nickel metavanadate, nanosheet, under an in-plane biaxial strain of +0.5% by PBEsol => VBM depth below vacuum 6.05 eV
trigonal tellurium by LDA => bulk elastic modulus 40 GPa; vs measured: bulk modulus 19.4 GPa (trigonal chain structure, high-pressure x-ray diffraction)
ScCr4Sb2 (space group P42nm) by PBE => average volume per atom 16.8 Å³ per atom
wurtzite InN (space group P63mc), -1% biaxial strain in the (10-10) plane by PET-OMat-S (machine-learned potential) => average volume per atom 15.9 Å³ per atom; vs measured: unstrained InN (P63mc): volume 15.39 Å³/atom (diffraction)
In2Al4N5Sb (space group P3m1) by rev-vdW-DF2 => DOS within ~0.4 eV of EF 0.115 states/eV per atom
HfNiSi2 (space group Pmn2_1), under biaxial strain of +1.5% in the (001) plane by PBEsol => average volume per atom 14.0 Å³ per atom
K2PbSnBr6 (space group P4/mmm) by PBE+D3 => average volume per atom 40.1 Å³ per atom
CoIr3Ge2Si2 (space group P4mm) by PBEsol => average volume per atom 13.8 Å³ per atom